Simulation summary

compound, space group, case, functional, remark, result, measured
cubic ordered MgSe0.75S0.25, P-43m, -, PBE+D3(BJ)+U, -, theoretical band gap 2.80 eV, -
CdZn3S3Se, Pm, -, PBEsol, without LO-TO splitting, highest zone-center phonon frequency 330 cm⁻¹, -
rhombohedral MgZn2In2O6, R3m, +0.8% (0001) biaxial strain, PBE, -, mean electron effective mass 0.18 electron masses, -
3C-SiC, -, -, PBEsol0, -, theoretical smallest direct gap 6.463 eV, "smallest direct gap = 6.0 eV (cubic, 300 K)"
Al4B4N7As, Pm, -, rVV10, -, formation energy -0.78 eV per atom, -
orthorhombic VSe2, Imma, -, AM05, -, theoretical band gap 0.00 eV, -
monoclinic Na2Ti2VO7, P21/m, -, PBE+U, -, volume 12.4 Å³ per atom, -
tetragonal Pb2FeNbO6, P4/mmm, -, r²SCAN, -, net magnetic moment 0.48 μB per atom, -
trigonal Zn4Ta2O9, P-3c1, -, LDA, -, lattice constant a 5.120 Å; lattice constant c 14.01 Å; density 8.012 g/cm³; mean distance to the nearest neighbour 1.938 Å; shortest distance from Ta to its first shell of neighbours 1.890 Å; longest distance from Ta to its first shell of neighbours 2.121 Å, -
orthorhombic ordered Ge0.125Si0.875, Amm2, +0.5% (100) biaxial strain, GFN1-xTB (tight binding), -, volume 22.4 Å³ per atom, -
tetragonal CdP2, I4122, -, revPBE, -, theoretical smallest direct gap 1.660 eV, "CdP2 (P43212): band gap = 2.06 eV (single crystal, 300 K)"
GeSi2O6, C2, -, PBE, -, volume 13.7 Å³ per atom, -
monoclinic PdPtGeSi, Pm, +0.5% (001) biaxial strain, rVV10, -, density of states within about 0.2 eV of the Fermi level 0.252 states/eV per atom, -
tetragonal ordered Ba0.5Sr0.5HfO3, P4/mmm, +1.5% (110) biaxial strain, PET-OMAD-S (machine-learned potential), -, "energy relative to the unstrained cell 6.146 meV/atom; mean in-plane stress, positive in tension 4.564 GPa", -
tetragonal ordered Hf0.5Zr0.5Zn3, I4mm, -, PBEsol, -, volume 15.8 Å³ per atom, -
tetragonal LuTaO4, P-4m2, -, PBE, -, volume 11.4 Å³ per atom, LuTaO4 (P2/c): volume = 11.92 Å³/atom (diffraction)
WC-type MoN, P-6m2, -, PBE, -, elastic constant C13 216.9 GPa; elastic constant C33 726.5 GPa; elastic constant C44 117.3 GPa; Drude plasma energy (mean over directions) 7.551 eV; Drude plasma energy (in the basal plane) 7.115 eV; Drude plasma energy (along c) 8.356 eV, -
monoclinic ZrSnHf2Si2O12, C2, -2% strain applied along the [010] axis, PBE, -, mean electron effective mass 0.91 electron masses, -
TlIn2P3, P3m1, +3% uniaxial strain along [1-100], PBEsol, -, lowest optical phonon at the zone centre (negative if imaginary) 37.09 cm⁻¹, -
orthorhombic VNb2WC4, Pmm2, fixed TaNb2WC4 cell, LDA, -, density of states within about 0.2 eV of the Fermi level 0.735 states/eV per atom, -
hexagonal ThCo2H2, P6/mmm, -, PET-OMat-S (machine-learned potential), -, formation energy -0.24 eV per atom, -
hexagonal La7Co3, P63mc, -, MACE-MPA-0 (machine-learned potential), without LO-TO splitting, highest zone-center phonon frequency 125 cm⁻¹, -
orthorhombic Nb2O5, Pmmn, +2.25% (010) biaxial strain, SevenNet-0+D3(BJ) (machine-learned potential), -, volume 14.9 Å³ per atom, unstrained Nb2O5 (C2/c): volume = 11.91 Å³/atom (diffraction)
tetragonal In2GaP3, I-4m2, -, PBEsol, -, formation energy -0.25 eV per atom, -
tetragonal LuOCl, P4/nmm, -, HSE06, -, theoretical smallest direct gap 5.995 eV, -
cubic TiO2, Fd-3m, -, PBEsol, -, volume 24.2 Å³ per atom, TiO2 (P42/mnm): volume = 10.39 Å³/atom (diffraction)
alpha-SnSe, Pnma, -, rev-vdW-DF2, -, volume 27.4 Å³ per atom, SnSe (Fm-3m): volume = 27.27 Å³/atom (diffraction)
Sc2InGaO6, R3, -, PBEsol, -, bulk modulus 185 GPa, -
rhombohedral ordered Mg0.5Zn0.5Si0.5Ge0.5O3, R3, -, r²SCAN, -, theoretical smallest direct gap 4.143 eV, -
trigonal ordered GaTe0.25Se0.75, P3m1, +1% (0001) biaxial strain, GW (G0W0 from PBE), -, theoretical band gap 0.87 eV, -
rhombohedral CdTiBi2, R3m, -, PET-OMAD-S (machine-learned potential), -, formation energy 0.22 eV per atom, -
orthorhombic Co3Al2GeO8, Imm2, -1.5% strain applied along the [100] axis, HSE06, -, net magnetic moment 0.21 μB per atom, -